Computed values

According to DFT-HSE06, ordered Sr₀.₂₅Ca₀.₇₅CuN (P4̄m2, No. 115) has a theoretical smallest direct gap of 1.20 eV and a theoretical E_g^SOC of 1.17 eV. According to DFT-HSE06, CsAs₂S₃ (Pmmn, No. 59) has a theoretical smallest direct gap of 2.71 eV. At the DFT-HSE06 level, ordered GaSe₀.₂₅S₀.₇₅ (P3̄m1, No. 164) shows a theoretical smallest direct gap of 2.80 eV, a theoretical E_g^SOC of 2.77 eV, a ρ_calc of 3.64 g/cm^3 and an energy above the lowest-energy combination of other phases of 9 meV per atom. According to HSE06+D3, Mg₃ZnO₄HF (P3̄m1, No. 164) has a theoretical smallest direct gap of 2.14 eV, a ρ_calc of 3.98 g/cm^3 and an energy above the lowest-energy combination of other phases of 59 meV per atom. According to r2SCANh, MnLiKAs₂O₆ (P2₁, No. 4) has a theoretical smallest direct gap of 4.23 eV, a theoretical E_g^SOC of 4.18 eV, a ρ_calc of 3.27 g/cm^3 and an energy above the lowest-energy combination of other phases of 49 meV per atom. According to DFT-HSE06, PdSiO₃ (R3̄, No. 148) has a theoretical smallest direct gap of 3.12 eV. At the DFT-HSE06 level, TaLi₂KSi₄O₁₂ (C2, No. 5) shows a theoretical smallest direct gap of 6.51 eV. At the DFT-HSE06 level, Ti₄Cs₁₈O₁₇ (P1̄, No. 2) shows a theoretical smallest direct gap of 2.31 eV. According to HSE06+D3, InSiSe3 (P-31m) has a theoretical smallest direct gap of 2.23 eV, a theoretical E_g^SOC of 1.62 eV, a ρ_calc of 5.34 g/cm^3 and an energy above the lowest-energy combination of other phases of -58 meV per atom. According to DFT-HSE06, Ag₃Mg₂O₆As (Cm, No. 8) has a theoretical smallest direct gap of 2.52 eV and a theoretical E_g^SOC of 2.16 eV. According to DFT-HSE06, TaNbO5 (P-1) has a theoretical smallest direct gap of 4.54 eV. Experimentally, Li3N (P6/mmm) has a density of 1.28 g/cm³. At the DFT-HSE06 level, Li₃N (Pm3̄m, No. 221) shows a theoretical smallest direct gap of 2.63 eV, a ρ_calc of 1.02 g/cm^3 and an energy above the lowest-energy combination of other phases of 7 meV per atom. As measured, ZrLi2O3 (C2/c) has a smallest direct gap of 5.5 eV (powder, UV-vis diffuse reflectance) and a density of 4150 kg/m³ (298 K, theoretical density). At the PBE0 level, ZrLi₂O₃ (Fddd, No. 70) shows a theoretical smallest direct gap of 6.72 eV, a theoretical E_g^SOC of 6.72 eV, a ρ_calc of 4.06 g/cm^3 and an energy above the lowest-energy combination of other phases of 41 meV per atom. According to DFT-HSE06, Hf₃O₅F₂ (P1̄, No. 2) has a theoretical smallest direct gap of 6.52 eV. According to DFT-r2SCAN, VMgCsO₄ (Pnma, No. 62) has a theoretical smallest direct gap of 4.27 eV. At the DFT-HSE06 level, Na₄P₂S₆ (C2/m, No. 12) shows a theoretical smallest direct gap of 4.20 eV.